DFT results

| Formula | Space group | System | measured | Functional | Remark | Result |
|---|---|---|---|---|---|---|
| ZrPdNiAl | F-43m, No. 216 | - | - | PBEsol | without LO-TO splitting | maximum zone-center phonon frequency (no LO-TO splitting) 263 cm⁻¹ |
| NbRh2Zn | P4/mmm | - | - | HISS | - | D(E) averaged from about 0.2 eV below to about 0.2 eV above EF 0.645 states/eV per atom; Fermi-surface average of vF 5.238 10⁵ m/s |
| Sr2AgAs | R-3m | - | - | PET-OMat-S (machine-learned potential) | - | Hill-averaged shear modulus GH 15.15 GPa; Young's modulus E in the Hill approximation 37.65 GPa; C11 50.98 GPa; C12 16.00 GPa; C13 16.06 GPa; C33 29.24 GPa |
| SrGaAlTe2S2 | Pnc2 | - | - | PET-MAD-S 1.6 (machine-learned potential) | - | highest phonon frequency at q = 0 for the cell used in the calculation 447.1 cm⁻¹; ΔE_mix vs. P4/nbm SrGaAlTe4 and P4/nbm SrGaAlS4 53.40 meV/atom |
| Ag2TlBiI4Br2 | P1 | - | - | r2SCAN | - | conduction-band effective mass 0.48 m0 |
| BeO | Pm-3n, No. 223 | under an applied pressure of 5 GPa | BeO (P63mc) at ambient pressure: band gap 10.5 eV (300 K, average over anisotropy) | LDA (VWN) | - | computed Eg^dir 5.210 eV |
| La3ZnIn2 | P4/mmm, No. 123 | - | - | r2SCAN+SOC | - | V/N 29 Å3/atom |
| TaIrCu4 | F-43m, No. 216 | - | - | LDA | - | D(E) averaged from about 0.2 eV below to about 0.2 eV above EF 0.235 states/eV per atom |
| Ba2RhPd | R3m, No. 160 | +2.25% strain applied along the [1-100] axis | - | r2SCAN | - | V/N 38 Å3/atom |
| TaTi2Ru3 | P4/mmm, No. 123 | - | - | PBEsol | - | V/N 15 Å3/atom |
| Mg2PbSiAs4 | I-4, No. 82 | - | - | HSE06 | - | computed Eg^dir 1.290 eV |
| M-YTaO4 | C2/c | +2% uniaxial strain along [100] | unstrained YTaO4 (C2/c): highest zone-centre phonon 825 cm⁻¹ (powder, Raman at room temperature) | PET-OMAD-S (machine-learned potential) | without LO-TO splitting | maximum zone-center phonon frequency (no LO-TO splitting) 794 cm⁻¹ |
| In2GaAlO6 | P-6m2, No. 187 | under an applied pressure of 5 GPa | - | HSE06+BSE | - | refractive index at λ = 589 nm from the Bethe–Salpeter equation 1.962 |
| MoSi2-type Ti2Pd | I4/mmm, No. 139 | (110) biaxial strain, ε = -0.75% | unstrained Ti2Pd (I4/mmm): volume 16.00 Å³/atom (diffraction) | HSE06 | - | V/N 16 Å3/atom |
| SrAuCuSi2 | I-4m2, No. 119 | - | - | r2SCAN | - | softest optical mode frequency at q = 0 (negative if unstable) 70.83 cm⁻¹ |
| Co2Ga2Ge | P-3m1, No. 164 | - | - | TM | doubtful: the cell isn't fully relaxed | V/N 13 Å3/atom |
| Cs3Bi3Te2SSe3 | Cm, No. 8 | - | - | r2SCAN | - | V/N 36 Å3/atom |
| NaBC | P63/mmc, No. 194 | - | - | PBEsol | without LO-TO splitting | maximum zone-center phonon frequency (no LO-TO splitting) 1067 cm⁻¹ |
| infinite-layer CaCuO2 | - | +2% strain applied along the [100] axis | - | HSE06 | - | softest optical mode frequency at q = 0 (negative if unstable) 149.6 cm⁻¹ |
| BiAsO4 | I41/a, No. 88 | (110) biaxial strain, ε = -0.5% | - | LDA | - | computed Eg^dir 2.773 eV |
| Li2Ga2SeS3 | C2, No. 5 | - | - | r2SCAN | - | reciprocal of the direction-averaged inverse hole effective mass 0.607 m0; highest phonon frequency at q = 0 for the cell used in the calculation 375.9 cm⁻¹; ΔE_mix vs. I-42d LiGaS2 and I-42d LiGaSe2 3.571 meV/atom |
| BaCu2GaS4 | I-42m | - | - | HSE12+SOC | - | D(E) averaged from about 0.2 eV below to about 0.2 eV above EF 0.366 states/eV per atom |
| BaMg2As2O8 | R-3 | at 3 GPa | - | r2SCAN+D4 | - | V/N 12 Å3/atom |
| MoIrGeSi | P4mm | - | - | PBEsol | - | ΔHf -0.2 eV atom⁻¹ |